Computed values

rVV10 run on alpha-diarsenic tritelluride (C2/m) finished: volume = 30.7 Å³ per atom; vs lab value: volume = 28.47 Å³/atom (diffraction)
PBE0 run on BST 50/50 (Fm-3m) finished: calculated least direct gap = 4.05 eV; vs lab value: BaSrTi2O6 (alloy, Pm-3m): smallest direct gap = 3.96 eV (film, optical transmittance)
DFT (LDA) run on carlinite (dithallium sulfide) finished: calculated least direct gap = 0.85 eV; vs lab value: band gap = 1.12 eV (anti-CdI2-type superstructure, optical absorption)
PET-OMATPES (a learned potential that was trained on r2SCAN), at its own relaxed structure and not DFT's run on α-trilithium nitride finished: formation energy = -0.47 eV per atom; vs lab value: formation enthalpy = -164.6 kJ/mol, or -0.4265 eV/atom (298 K)